First-principles data

At the HSE06 hybrid DFT level, ZnPb2N2 (space group I4/mmm) (P = 10 GPa) shows a calculated VBM–CBM gap of 0.00 eV. According to GFN1-xTB (tight binding), SiGe3 (space group P-4m2) (under biaxial strain of +3.6% in the (001) plane) has an atomic volume of 24.5 Å3/atom. According to GGA-PBEsol, FeB-type MnB has a mean density of states in a window of roughly ±0.2 eV centred on E_F of 0.490 states/eV per atom, a spin polarisation in the vicinity of the Fermi level of 27.51 % and a largest local magnetic moment (spin contribution) of 1.937 μB. At the GGA-PBE level, Fe5Y8C12 (space group C2/m) shows a lattice parameter a of 27.73 angstrom, a cell parameter along the b axis of 3.568 angstrom, a c lattice constant of 7.211 angstrom and a conventional-cell β of 91.40 deg. At the DFT-LDA level, Ca2ZnN2 (space group I4/mmm) (remark: doubtful: it includes the strain energy of another functional's geometry) shows a formation energy of -1.00 eV per atom. As measured, Ca2ZnN2 (I4/mmm) has a formation enthalpy of -379 kJ/mol (298 K, calorimetry). At the GGA-PBEsol level, TiPtSi2 (space group Pmn21) shows a formation energy of -0.68 eV per atom. According to LAK, a sheet of MoWS4 (with the lattice vectors of WMoSe4) has a calculated lowest direct band-gap energy E_dir of 1.571 eV. According to r2SCAN meta-GGA, cubic V2MnO4 has a largest local magnetic moment (spin contribution) of 4.355 μB. In experiments on it, the ordered moment is 4.2 μB (for Mn, roughly, at 5 K, by neutron diffraction, on a powder). According to GGA-PBE, TiHfMn2O6 (space group R3) has a lattice parameter a of 5.295 angstrom, a c lattice constant of 14.46 angstrom, a density ρ of 6.132 g/cm3 and an average nearest-neighbor distance ⟨d_NN⟩ of 2.005 angstrom. According to DFT-LDA, Sr2TiSnO6 (space group I4/m) (+1.5% uniaxial strain along [001]) has an atomic volume of 12.3 Å3/atom. According to PET-OMat-S (machine-learned potential), Ga3Fe (space group P4_2/mnm) has an atomic volume of 16.1 Å3/atom. Experimentally, it has a volume of 16.07 Å³/atom (diffraction). At the r2SCAN meta-GGA level, a sheet of ZrHf3Se8 shows an E_vac − E_VBM of 5.93 eV. At the revPBE level, Sn2Co (space group I4/mcm) (under biaxial strain of +1.5% in the (001) plane) shows a mean density of states in a window of roughly ±0.2 eV centred on E_F of 0.480 states/eV per atom. According to GGA-PBEsol, AgMo (space group P4/mmm) (under biaxial strain of +1.2% in the (001) plane) has a lattice parameter a of 2.674 angstrom, a c lattice constant of 4.440 angstrom, a density ρ of 10.66 g/cm3, an average nearest-neighbor distance ⟨d_NN⟩ of 2.674 angstrom, a min. Mo–1NN distance of 2.674 angstrom and a maximum first-shell Mo–neighbour separation r_max of 2.916 angstrom. At the MACE-MPA-0 (machine-learned potential) level, Al2GaInSe6 (space group Cm) shows a formation energy of -0.66 eV per atom. According to GGA-PBE, PbCsCl2Br (space group P4/mmm) has a formation energy of -1.51 eV per atom. According to PET-OMat-S (machine-learned potential), Ni2FeBe (space group P4/mmm) (under biaxial strain of +2.25% in the (001) plane) has a strain energy E_s of 6.783 meV atom⁻¹ and a mean in-plane normal stress in the tension-positive convention of 4.554 GPa. At the DFT-LDA level, ZnMg3O4 (space group Pm-3m) (remark: doubtful) shows a lowest Γ-point phonon frequency excluding acoustic modes (imaginary reported as negative) of 189.5 cm-1. According to r2SCAN meta-GGA, Sr6FeIr2O12 (space group C2/m) has a calculated E_g sampled on the k-grid (possibly larger than the full-zone gap, set to 0 when less than 0.1 eV) of 0.00 eV. According to HSEsol, In2AgCuCl8 (space group P-4) has a calculated VBM–CBM gap of 2.93 eV. At the AM05 level, Mn2SbCl (space group P3m1) (remark: doubtful: the cell's symmetry or starting geometry may have kept it from a lower structure) shows a total magnetic moment per atom of 2.38 μB per atom. According to GGA-PBE, Ge2STe (space group Cm) ((001)-plane biaxial strain: +2%, cell clamped out of plane) has a calculated lowest direct band-gap energy E_dir of 0.689 eV. According to DFT-LDA, TiHfSi2C4 (space group P3m1) (under biaxial strain of -1.5% in the (0001) plane) has a calculated VBM–CBM gap of 0.87 eV. At the MACE-MPA-0 (machine-learned potential) level, AlIn2P3 (space group I-4m2) shows a G_VRH of 35.19 GPa, an E_VRH of 91.90 GPa, an elastic stiffness constant C11 of 136.0 GPa, an elastic stiffness constant C12 of 35.18 GPa, an elastic stiffness constant C13 of 64.10 GPa and an elastic stiffness constant C33 of 110.9 GPa. At the rVV10 level, MoSn4S10 (space group P-3m1) shows an atomic volume of 22.6 Å3/atom. At the GGA-PBEsol level, PbAg2P2O7 (space group P-1) (uniaxially strained by -1% along [100]) shows a lattice parameter a of 5.230 angstrom, a cell parameter along the b axis of 6.812 angstrom, a c lattice constant of 10.29 angstrom, a density ρ of 6.054 g/cm3, an average nearest-neighbor distance ⟨d_NN⟩ of 1.729 angstrom and a min. O–1NN distance of 1.513 angstrom. In experiments on PbAg2P2O7 (P-1), a = 5.502, b = 7.008, c = 10.018 Å (diffraction, on the paper's own axes). At the GGA-PBEsol level, rock-salt SnSe ((001)-plane biaxial strain: +1.6%, cell clamped out of plane) (remark: without LO-TO splitting) shows a highest Γ-point phonon frequency of 29 cm-1. At the r²SCAN+rVV10 level, VSrS3 (space group P6_3/mmc) shows a total magnetic moment per atom of 0.20 μB per atom. At the GGA-PBEsol level, HfC (space group Fm-3m) (with the lattice vectors of TaC) shows a mean density of states in a window of roughly ±0.2 eV centred on E_F of 0.137 states/eV per atom, a G_VRH of 244.5 GPa, an E_VRH of 607.6 GPa, an elastic stiffness constant C11 of 862.0 GPa, an elastic stiffness constant C12 of 159.1 GPa and an elastic stiffness constant C44 of 191.1 GPa. As measured, unstrained HfC (B1 NaCl, Fm-3m) has a C11 of 500 GPa (298 K), a C12 of 114 GPa (298 K) and a C44 of 180 GPa (298 K). As measured, unstrained HfC (NaCl type, Fm-3m) has a Young's modulus of 424.4 GPa (298 K, sample density 11.94 g/cm3, not fully dense). As measured, unstrained HfC (rock salt, Fm-3m) has a shear modulus of 179 GPa. At the PBE+U level, KCa2V3O10 (space group P4/mmm) shows a formation energy of -2.66 eV per atom. According to revPBE, beta-Hg has a mean density of states in a window of roughly ±0.2 eV centred on E_F of 0.246 states/eV per atom, a ⟨v_F⟩ of 12.14 10⁵ m/s, an elastic stiffness constant C11 of 44.20 GPa, an elastic stiffness constant C12 of 24.74 GPa, an elastic stiffness constant C13 of 17.61 GPa and an elastic stiffness constant C33 of -5.21 GPa. At the GGA-PBEsol level, Nb2CN (space group R-3m) ((10-10)-plane biaxial strain: +1.5%, cell clamped out of plane) shows an average nearest-neighbor distance ⟨d_NN⟩ of 2.198 angstrom, a min. N–1NN distance of 2.278 angstrom and a maximum first-shell N–neighbour separation r_max of 2.301 angstrom.